Computed values

DFT (PBEsol) predicts that NaLi2Y3S6 (space group C2/m) has a calculated smallest direct gap of 2.383 eV.
r²SCANh predicts that Ag3P11 (space group Cm) (-1% biaxial strain in the (100) plane) has an onset of strong absorption (10 per μm) of 2.390 eV, a reflectance at 589 nm of 34.41 %, a refractive index at 589 nm of 3.832, an extinction coefficient at 589 nm of 0.152, a refractive index at 193 nm of 1.940 and an extinction coefficient at 193 nm of 2.345.
HSE12 predicts that NiAgAs (space group F-43m) has a volume of 16.0 Å³/atom.
MACE-MPA-0 (machine-learned potential) gives Eu2BiSb2 (space group Immm) a volume of 32.0 Å³/atom.
r2SCAN meta-GGA predicts that NaTbO2 (space group R-3m) has a largest spin moment on one atom of 5.811 μB.
r2SCAN meta-GGA gives Ta5MoCo4 (space group P4/mmm) a density of 14.11 g/cm³, a mean distance to the nearest neighbour of 2.658 Å, a lattice constant a of 3.176 Å, a lattice constant c of 14.42 Å and a mean distance from the Ta site to its 14 nearest neighbours of 2.845 Å.
DFT-LDA predicts that Mg2CuInSe4 (space group P1) (Cm order with 54% unlike pairs) (remark: doubtful: it includes the strain energy of another functional's geometry) has an energy relative to the Cm order with 46% unlike pairs of 16.99 meV/atom.
optB88-vdW predicts that PbSnS2 (space group Amm2) (-1% (001) biaxial strain) has an electron effective mass of 0.21 m_e.
rev-vdW-DF2 predicts that AsS2 (space group P21) has a bulk modulus of 20 GPa.
DFT (PBEsol) gives TiPtSi (space group P-62m) a bulk modulus of 205 GPa.
DFT (PBEsol) gives V3Al (space group Pm-3n) (+1.5% biaxial strain in the (001) plane) a volume of 13.5 Å³/atom.
vdW-DF-cx gives Hg3Zn5S5Se3 (space group P3m1) ((0001) plane strained biaxially by +1%, remaining dimensions unchanged) a calculated band gap of 0.00 eV.
r2SCAN meta-GGA predicts that TiCo3 (space group Fm-3m) has a density of 7.722 g/cm³, a mean distance to the nearest neighbour of 2.503 Å, a lattice constant a of 5.781 Å and a mean distance from the Co site to its 8 nearest neighbours of 2.503 Å.
r2SCAN meta-GGA predicts that K2PbMnV2O8 (space group P-3m1) (in the unit cell of K2BaMnV2O8) has a calculated band gap of 2.25 eV.
As measured, C6H6 (Pbca) has a = 6.914, b = 7.476, c = 9.563 Å (150 K, X-ray diffraction, on the paper's own axes). r²SCAN+D3(BJ) gives C6H6 (space group Pbca) (+1.5% biaxial strain in the (010) plane) a lattice constant a of 6.699 Å, a lattice constant b of 7.201 Å, a lattice constant c of 9.365 Å, a density of 1.149 g/cm³, a mean distance to the nearest neighbour of 1.083 Å and a shortest distance from H to its first shell of neighbours of 1.082 Å.
DFT-LDA gives rock-salt lutetium monobismuthide (space group Fm-3m) a formation energy of -0.78 eV/atom.